Calculated properties

At the DFT (r2SCAN) level, La$_5$Nb$_2$O$_{12}$ (lanthanum niobium oxide) [No. 12] shows a calculated density of 5.99 g/cm³, an energy above the convex hull of competing phases of 13 meV atom⁻¹ and a cohesive energy E$_c$ of 7.03 eV/atom.
According to Boltzmann equation in PET-MAD, on a structure that the potential relaxed and DFT didn't, CaGa$_2$P$_2$ (calcium gallium phosphide) [No. 194] (temperature: 300) has a Tr(κ$_L$)/3 at 300 K (BTE, ML interatomic potential) of 8.55 W/m-K, a lattice thermal conductivity (LTC) along the highest-LTC direction, MLFF-based BTE, 300 K of 9.11 W/m-K, a lattice thermal conductivity along the least conductive direction at 300 K (BTE, machine-learned potential) of 7.44 W/m-K, a lattice thermal conductivity anisotropy ratio κ$_{max}$/κ$_{min}$ at 300 K (BTE, machine-learned potential) of 1.22, an isotopically pure mean κ$_L$ at 300 K (MLIP, BTE) of 8.76 W/m-K and an average phonon broadening relative to mode frequency at 300 K from the BTE with a machine-learning force field of 0.95 %.
According to RPA, on RPBE's structures, the (211) surface of Zr4PdGa [I422] has a CO adsorption energy (RPA) of -3.32 eV.
At the DFT (r2SCAN) level, La$_2$Pd$_5$Ge$_2$ (lanthanum palladium germanide) [No. 123] shows a heat of formation of -0.85 eV/atom.
At the G0W0 with spin-orbit coupling level, Pb$_3$(BO$_3$)$_2$ [No. 2] shows a computed E$_{gap}$ of 3.71 eV.
At the DFT (r2SCAN) level, Ti$_3$CSb [No. 63] shows a Wulff shape elongation of 1.25, a flatness of the Wulff construction of 1.19, an area fraction of the dominant facet family in the Wulff shape of 41 %, a mean surface energy of the equilibrium morphology of 1.61 J/m2, a formation energy E$_f$ of 5 nm NPs of -0.573 eV/atom and a sphericity (Wulff construction) of 0.91.
According to hybrid DFT (HSE06), HgCd$_2$S$_3$ (mercury cadmium sulfide) [No. 9] has a computed E$_{gap}$ of 1.48 eV.
At the G0W0 with spin-orbit coupling level, Na$_2$In$_2$GeSe$_6$ [No. 9] shows a computed E$_{gap}$ of 2.91 eV. Experiment gives it a band gap of 2.47 eV (monoclinic).
At the DFT (r2SCAN) level, NdScSb [I4/mmm] shows a heat of formation of -1.02 eV/atom.
According to DFT (r2SCAN), the (041) surface of La2Ni2In [Pbam] (no spin) has a specific surface energy of 0.91 J/m2.
According to DFT (r2SCAN), InZr$_2$S$_4$ (indium zirconium sulfide) [No. 10] has a calculated density of 3.92 g/cm³, an energy above the convex hull of competing phases of 21 meV atom⁻¹, a cohesive energy E$_c$ of 5.17 eV/atom and a density of states at the Fermi level of 0.36 per eV per atom.
According to DFT (r2SCAN), a (0001)-oriented surface of Mo-Zn-Ga compound Mo$_2$Zn$_9$Ga$_3$ [No. 164] has a specific surface energy of 1.42 J/m2.
According to RPBE, a (10$\bar{1}$0)-oriented surface of NiAs-type PtSn [No. 194] has a hydrogen adsorption energy calculated with the RPBE functional of -0.07 eV.
According to DFT (r2SCAN), a (010)-oriented surface of orthorhombic BeSiN$_2$ has a semilocal EA of 1.24 eV and an ionization energy (IE) calculated with a semilocal XC functional of 7.04 eV.
At the DFT (r2SCAN) level, TiSn4O10 [P42/mnm] shows a net spin moment of 0.00 μB per atom.
At the a Pourbaix diagram (r2SCAN, with tabulated energies of ions and oxides) level, Hf8Zr7TcO32 [P1] (pH: 7) shows an energy above the Pourbaix hull at pH = 7 and E = 1.23 V of 0.08 eV/atom, a mole fraction of constituent elements other than O and H leached or evolved as gas at 1.23 V, pH 7 of 6 % and a volume ratio of oxygen-containing solid products to the parent phase at pH 7 and 1.23 V of 1.0.
At the DFT (PBEsol) level, the (10-11) surface of Th5Tc3 [P63/mcm] shows a specific surface energy of 1.26 J/m2.
According to DFT (r2SCAN), CaGeN [No. 166] has a computed E$_{gap}$ of 0.00 eV.
At the DFT (r2SCAN) level, the $\mathrm{Cl_{i}}$ defect in LaMgGeSi [No. 141] shows an interstitial chlorine binding energy of 1.91 eV, a relaxation volume of one Cl interstitial of 15.3 Å³ and a Δμ$_{tot}$ of the cell upon incorporation of a single Cl atom of 0.00 μB.
According to hybrid DFT (HSE06), TlPaO3 [Pm-3m] has a computed lowest direct bandgap of 4.19 eV, a calculated density of 9.65 g/cm³ and an energy above the convex hull of competing phases of -34 meV atom⁻¹.
At the DFT (r2SCAN) level, a (110)-oriented surface of Cu$_2$MgGeSe$_4$ [No. 82] shows a specific surface energy of 0.76 J/m2.
At the DFT (r2SCAN) level, Nb3Cd2N [P4132] shows a modulus of elasticity in shear of 104 GPa and an E-modulus of 263 GPa.
According to r2SCAN+rVV10, Ag16Hg8CrSn7Se32 [Cm] (remark: the magnetic order is undecided) has a largest atomic magnetic moment of 2.30 μB, a saturation magnetisation μ_0M_s of 0.00 T and a magnetic energy difference ΔE = E$_{other}$ − E$_{FM}$ (lowest-energy other order) of -1 meV per magnetic atom.
At the DFT (PBEsol) level, La$_4$Ir$_6$O$_{19}$ (lanthanum iridium oxide) [No. 197] shows a bulk modulus of 104 GPa.
At the DFT (r2SCAN) level, monoclinic NiP$_2$ [No. 15] shows a modulus of elasticity in shear of 76 GPa and an E-modulus of 189 GPa.
At the DFT (r2SCAN) level, Gd3AsS2 [P-3m1] shows a heat of formation of -2.11 eV/atom.
According to a search for hops corrected in HSE06 (with a learned potential, which alone relaxed some or all structures), orthorhombic SrPbO3 [Pnma] has an O vacancy migration barrier for 3D diffusion (HSE06) of 0.45 eV.
At the the study of adsorption in HSE06+D4 (starting from r2SCAN's structures) level, a (11$\bar{2}$4)-oriented surface of KHgSb (potassium mercury antimonide) [No. 194] (remark: at this coverage) shows a H adsorption energy (HSE06+D4) of 0.71 eV.
According to DFT (r2SCAN), a (100)-oriented surface of LiYSc$_2$Te$_4$ (lithium yttrium scandium telluride) [No. 139] has a r2SCAN energy change on adsorption of NH$_3$ without dissociation of -1.08 eV.
According to r2SCAN+rVV10, Sn(CO$_3$)$_2$ [No. 205] has a heat of formation of -1.54 eV/atom.
At the r2SCAN+rVV10 level, LaPd$_2$GeSb [No. 129] shows a bulk modulus of 115 GPa.
At the r2SCAN0 level, Y$_{16}$Al$_{15}$RhO$_{48}$ (yttrium aluminum rhodium oxide) [No. 2] shows a calculated density of 5.55 g/cm³ and an energy above the convex hull of competing phases of 4 meV atom⁻¹.